First-principles data

According to MACE-MPA-0 (machine-learned potential), Zr4C3N (Pm-3m) (on the lattice of Ti4C3N) has a bulk modulus of 585 GPa.
At the PW91 level, magnesium silicon nitride (MgSiN2) (#187) shows a formation energy of 0.3 eV per atom.
At the LAK level, RbMgF3 (Pm-3m) shows a mean electron effective mass of 0.47 electron masses.
According to PBE, Ni2IrCoSi8 (#166) (+2% uniaxial strain along [0001]) has a calculated band gap of 0.0 eV.
According to HSE06@PBE, CdZn2Se3 (#36) (on the lattice of Zn2CdS3) has a calculated smallest direct gap of 2.572 eV.
At the PBEsol level, Ti4Si3Ge (#47) (+1% biaxial strain in the (010) plane) shows a longest distance from Si to its first shell of neighbours of 2.857 Å and a strain normal to the (010) plane of -1.261 %.
According to vdW-DF2, Co2PtPd3Ni6 (Pmm2) has a net magnetic moment of 0.7 μB per atom.
At the PBEsol level, ZrCl (F-43m) (remark: doubtful: it includes the strain energy of another functional's geometry) shows a formation energy of -0.3 eV per atom. In the lab, ZrCl (R-3m) shows a formation enthalpy of -63 kcal/mol (single crystal, 298.15 K).
At the PBE level, TiTa2IrCo8 (Cm) (-1% biaxial strain in the (001) plane) shows a calculated band gap of 0.0 eV.
At the PBEsol level, Si7C (#38) shows a density of states within about 0.2 eV of the Fermi level of 0.082 states/eV per atom.
According to PBEsol, ZrLi8O6 (#148) (at 9 GPa) (remark: doubtful) has a mean electron effective mass of 1.76 electron masses.
According to PBE, rutile-type calcium bromide (-2% uniaxial strain along [110]) has a mean electron effective mass of 0.62 electron masses.
According to PBE, zincblende iron mononitride (#216) (+1.5% biaxial strain in the (001) plane) has a volume of 10 Å³ per atom. Experimentally, unstrained FeN (F-43m) has a volume of 9.99 Å³/atom (diffraction).
At the PBE level, TiP-type molybdenum monocarbide shows a density of states within about 0.2 eV of the Fermi level of 0.348 states/eV per atom.
At the PBE level, titanium nitride (TiN) (-3% uniaxial strain along [001]) shows a volume of 9 Å³ per atom. In the lab, unstrained TiN (Fm-3m) shows a volume of 9.49 Å³/atom (diffraction).
According to PBEsol, a sheet of MoW2S5Se has a calculated band gap of 1.7 eV.
According to PBEsol, forsterite (magnesium orthosilicate) (at 3 GPa) (remark: without LO-TO splitting) has a highest zone-center phonon frequency of 981 cm⁻¹. Measurements on Mg2SiO4 (Pnma) at ambient pressure find a highest zone-centre phonon of 975 cm⁻¹ (293 K, polarized Raman spectroscopy).
According to PBE, cobalt trifluoride (CoF3) (#167) (remark: doubtful) has a volume of 12 Å³ per atom. As measured, it has a volume of 12.09 Å³/atom (diffraction).
According to LDA, TiSSe (P3m1) has a density of states within about 0.2 eV of the Fermi level of 0.269 states/eV per atom and a mean Fermi velocity of 3.719 10⁵ m/s.
According to non-SCC DFTB (tight binding), stishovite (silica) (+0.75% shear strain between [110] and [001]) has an energy relative to the unstrained cell of 0.370 meV/atom and a shear stress of 2.114 GPa.
According to HSE06, CdPbS2 (#166) has a calculated band gap of 1.4 eV.
At the PBEsol level, Hg3Cu (#194) shows a density of states within about 0.2 eV of the Fermi level of 0.302 states/eV per atom and an energy relative to the Pm-3m structure of -45.71 meV/atom.
At the LAK level, PbSi5C2Ge4 (#6) (on the lattice of SnSi5C2Ge4) (remark: doubtful) shows a density of states within about 0.4 eV of the Fermi level of 0.198 states/eV per atom.
According to PBEsol, Bi2MnSr (#119) has a lattice constant a of 4.504 Å, a lattice constant c of 22.36 Å, a density of 8.209 g/cm³, a mean distance to the nearest neighbour of 3.046 Å, a shortest distance from Mn to its first shell of neighbours of 2.781 Å and a longest distance from Mn to its first shell of neighbours of 2.781 Å.
At the PBE+D3(BJ) level, In2SbBi (#99) shows a lattice constant a of 4.870 Å, a lattice constant c of 4.817 Å, a density of 8.146 g/cm³ and a mean distance to the nearest neighbour of 3.064 Å.
At the LDA level, SnPtS4 (P-3m1) shows a hole mass (harmonic mean over directions) of 1.361 m_e.
According to revTPSS, magnesium sulfide (MgS) (#186) has a calculated band gap of 3.7 eV.
According to TPSS, rubidium hydroxide (RbOH) (#63) (remark: doubtful: it relaxed to a cell whose proportions differ from the given one's by over 8%) has a mean electron effective mass of 0.52 electron masses.
According to PET-MAD-S 1.6 (machine-learned potential), VTaN2 (#25) has a shear modulus (Hill average) of 241.3 GPa, a Young's modulus (Hill average) of 568.3 GPa, a Poisson's ratio (Hill average) of 0.177, a longitudinal speed of sound in a polycrystal of 7.475 km/s, a transverse speed of sound in a polycrystal of 4.681 km/s and an elastic Debye temperature of 717.3 K.
According to rev-vdW-DF2, rocksalt tin selenide (#225) (+1.5% biaxial strain in the (001) plane, other dimensions held) has a mean distance to the nearest neighbour of 3.013 Å, a shortest distance from Sn to its first shell of neighbours of 3.013 Å and a longest distance from Sn to its first shell of neighbours of 3.058 Å.
At the PBE+D3 level, Al2B2N2AsP (P-6m2) (remark: doubtful: the gap is so narrow that the bands may be crossed or inverted) shows a calculated smallest direct gap of 0.127 eV.
At the PBEsol level, Mo7CrN8 (Pmm2) (-1.2% biaxial strain in the (001) plane) shows a longest distance from Mo to its first shell of neighbours of 2.201 Å and a strain normal to the (001) plane of 0.832 %.